crystal; space group; case; functional; remark; result; lab value
AgCl3Mg; P21/m; -; PBEsol; without LO-TO splitting; top optical phonon 342 cm-1; -
manganese monotelluride (MnTe); P63/mmc; +2% (0001) biaxial strain; WC; -; "density of states within about 0.2 eV of the Fermi level 0.392 states/eV per atom; mean Fermi velocity 2.883 10⁵ m/s; largest spin moment on one atom 3.873 μB"; unstrained MnTe (P63/mmc): ordered moment = 4.35 μB (single crystal, for Mn, single-crystal neutron diffraction at 90 K)